Computed values

| Compound | Symmetry | System | Theory | Remark | Result | lab value |
|---|---|---|---|---|---|---|
| AsCs2K2Mg4Sb3 | I4mm | - | r2SCAN meta-GGA | - | transverse acoustic velocity vT in polycrystalline form 1.816 km/s; Debye characteristic temperature from elastic data 185.8 K | - |
| two-layer pseudowollastonite (calcium metasilicate) | - | Bi on the Si site (site 1 of 2), on 1 of 6 sublattice sites | r2SCAN meta-GGA | - | cell spin magnetic moment 1 μ_B; largest local magnetic moment (spin contribution) 0.383 μ_B | - |
| Fr2Te3 | Cmc21 | (110) surface, 6.9 Å film | r2SCAN+D4 | - | surface energy γ 0.19 J m⁻² | - |
| Mo2Ti | P-3m1 | - | EAM (force field) | - | VRH shear modulus G 85.44 GPa; Hill Young's modulus EH 220.8 GPa; C11 303.5 GPa; C12 116.6 GPa; C13 109.7 GPa; C33 317.1 GPa | - |
| Ga3In3Se4Te2 | Cm | - | r2SCAN+D3(BJ) | - | orientationally averaged effective hole mass (harmonic average) 0.273 m_0 | - |
| GaGe3Te4Y8 | R-3m | neutral Te antisite on the Y site (next to 3 Ge and 3 Te), 32-atom simulation cell | HISS | - | DOS within ~0.4 eV of EF 0.265 states/eV per atom | - |
| Au3GaMg4 | P4/mmm | (110) surface plane, 6.9 Å slab | HSE06 hybrid DFT | - | calculated energy gap 0.00 eV | - |
| Au5Ag4Zn | P4/mmm | - | SevenNet-0 (machine-learned potential) | - | lowest zone-centre optic mode frequency (negative when imaginary) 15.71 cm-1 | - |
| InNi3Se2Sn | R-3m | neutral Sn antisite on the In site, 28-atom simulation cell | GGA-PBEsol | - | DOS within ~0.4 eV of EF 0.545 states/eV per atom | - |
| Ga2InMg9 | P4/mmm | Ge on the Ga site, on 1 of 8 sublattice sites | r2SCAN meta-GGA | - | DOS within ~0.4 eV of EF 0.372 states/eV per atom | - |
| Al3Au7La2 | P2/m | neutral Au monovacancy (site 5 of 5), 24-atom supercell, elemental reference states | SevenNet-l3i5 (machine-learned potential) | - | E_form 0.88 eV | - |
| Pt12Sn3Ti | P4/mmm | Ga on the Sn site (site 1 of 2), on 1 of 6 sublattice sites | r2SCAN meta-GGA | - | a-axis length 3.983 angstrom; cell parameter along the c axis 15.97 angstrom; doped-site bond distance d_avg, averaged over the 12 nearest neighbours 2.799 angstrom; atomic volume change ΔΩ/Ω0 -1.064 % | - |
| Ga4Mg3Sc8Zn | Pm-3m | - | r2SCAN meta-GGA | - | heat of formation -0.43 eV/atom | - |
| Al6Ir5 | Immm | - | GGA-PBEsol | - | lowest zone-centre optic mode frequency (negative when imaginary) 102.2 cm-1 | - |
| Al2Ta3 | P4/mbm | (100) surface plane, 6.9 Å slab | HISS+SOC | - | DOS within ~0.2 eV of EF 0.540 states/eV per atom | - |
| CdHgSe2 | I-42d | Br on the Se site, on 1 of 16 sublattice sites | GAM | - | calculated gap between the highest occupied and lowest unoccupied levels 0.000 eV | - |
| Ir2Pt | P-3m1 | - | PET-OMAD-S (machine-learned potential) | - | heat of formation 0.03 eV/atom | - |
| parahibbingite (ClFe2H3O3) | - | Co on the Fe site (4-fold site), on 1 of 8 sublattice sites | HISS | doubtful | calculated largest Eg near the Fermi energy 4.328 eV | - |
| Ag2Ba2Sn | C2/c | (010) surface plane, 9.4 Å slab | HSEsol | - | calculated energy gap 0.00 eV | - |
| Cu5NiPt4 | - | film with its surfaces parallel to the (100) planes, ~13 Å thick, indexed on the ordered crystal's axes, outermost Cu replaced by Co | BLYP | - | calculated energy gap 0.00 eV | - |
| K2CuCoH6 | - | (11-20) film, about 11 Å thick (on the ordered crystal's own axes), with Br for the outermost H | HISS | - | calculated minimum direct energy gap 2.165 eV | - |
| strontium orthostannate | Cmce | - | r2SCAN meta-GGA | - | calculated energy gap 3.62 eV | optical gap 4.6 eV (roughly, at an unstated temperature, by optical absorption) |
| CSi6Sn | Cm | - | DFT-LDA | - | calculated energy gap 0.00 eV | - |
| AuGaPd2Sc4 | R-3m | (10-10) surface plane, 5.4 Å slab | GGA-PBEsol | - | surface energy γ 1.48 J m⁻² | - |